r2SCAN+D4 run on hexagonal Bi2Ge2Te5 (P-3m1) finished: theoretical electronic band gap = 0.80 eV
r2SCAN meta-GGA run on NiSi3P4 (I-42m, #121) finished: theoretical electronic band gap = 0.44 eV
DD-RSH-CAM with spin-orbit coupling run on MgZn2Se3 (Cmc21, #36) finished: theoretical electronic band gap = 3.47 eV
DFT (PBEsol) run on Y10In3Bi3 (P-62m, #189) finished: theoretical electronic band gap = 0.00 eV
an optimally tuned hybrid with spin-orbit coupling run on chalcopyrite copper indium sulfide (I-42d, #122) finished: theoretical electronic band gap = 1.29 eV; vs measured: band gap 1.5 eV (optical absorption and thermoreflectance)
HSE06 hybrid DFT run on Li4Ca3P4 (Immm, #71) finished: theoretical electronic band gap = 0.56 eV
HSE06 hybrid DFT run on spinel zinc thiochromite (Fd-3m, #227) finished: theoretical electronic band gap = 1.68 eV
HSE06 hybrid DFT run on LaGaTeO6 (P-31c, #163) finished: theoretical electronic band gap = 5.28 eV
DD-r2SCANH with spin-orbit coupling run on Ca2Zr7O16 (R-3, #148) finished: theoretical electronic band gap = 6.36 eV
HSE06 hybrid DFT run on Hf3SnO8 (P2, #3) finished: theoretical electronic band gap = 5.52 eV
r2SCAN+rVV10 run on AgAl5S8 (F-43m, #216) finished: theoretical electronic band gap = 1.93 eV
r2SCAN+rVV10 run on Li2HfP2 (P-4m2) finished: theoretical electronic band gap = 0.79 eV
G0W0 with spin-orbit coupling run on MgCd4Se5 (I-4) finished: theoretical electronic band gap = 2.13 eV
HSE06 hybrid DFT run on NiRhTeO6 (P42nm) finished: theoretical electronic band gap = 1.47 eV
HSE06 hybrid DFT run on AgZnGaS3 (Cm, #8) finished: theoretical electronic band gap = 1.88 eV
an optimally tuned hybrid with spin-orbit coupling run on 4H-zinc sulfide finished: theoretical electronic band gap = 4.11 eV; vs measured: band gap 3.85 eV (4H)
HSE06 hybrid DFT run on ordered In0.25Ga0.75N (Cm, #8) finished: theoretical electronic band gap = 2.21 eV; vs measured: In0.25Ga0.75N (alloy, P63mc): band gap 2.55 eV (film, 105 nm, 295 K, optical transmission)
r2SCAN meta-GGA run on HfNb2C2 (Immm, #71) finished: theoretical electronic band gap = 0.00 eV
HSE06 hybrid DFT run on As2Te2S (R-3m) finished: theoretical electronic band gap = 1.02 eV
r2SCAN meta-GGA run on LuNi4P2 (P42/mnm, #136) finished: theoretical electronic band gap = 0.00 eV; vs measured: band gap 0 eV (a metal, no gap)
TASK run on Y3InO6 (Ia-3, #206) finished: theoretical electronic band gap = 4.25 eV; vs measured: Y1.5In0.5O3 (alloy, Ia-3): band gap 4.7 eV (film, UV-vis transmission)
HSE06 hybrid DFT run on K2GeP2 (Ibam, #72) finished: theoretical electronic band gap = 1.91 eV
HSE06 hybrid DFT run on thorianite (thorium dioxide) finished: theoretical electronic band gap = 6.13 eV; vs measured: band gap 5.75 eV
HSE06 hybrid DFT run on Rb2AgRhCl6 (P-3m1, #164) finished: theoretical electronic band gap = 2.77 eV
DD-r2SCANH with spin-orbit coupling run on InAl2P3 (Cc) finished: theoretical electronic band gap = 2.51 eV
DD-RSH-CAM with spin-orbit coupling run on ordered Sn0.25Ge0.5Si0.25 (I-42d, #122) finished: theoretical electronic band gap = 0.75 eV
HSE06 hybrid DFT run on CaSnTeO6 (P312, #149) finished: theoretical electronic band gap = 4.58 eV
HSE06 hybrid DFT run on Zn3TeS2 (Cc, #9) finished: theoretical electronic band gap = 2.58 eV
r2SCAN+rVV10 run on CsBi5S8 (C2/m, #12) finished: theoretical electronic band gap = 1.27 eV
TASK run on ordered Cd0.25Zn0.75Te (P-43m, #215) finished: theoretical electronic band gap = 2.27 eV
r2SCAN meta-GGA run on Ba122 (I4/mmm, #139) finished: theoretical electronic band gap = 0.00 eV; vs measured: BaFe2As2 (phase not stated): band gap 0 eV (a metal, no gap)
DD-RSH-CAM with spin-orbit coupling run on potassium tritelluride (Cmc21, #36) finished: theoretical electronic band gap = 0.99 eV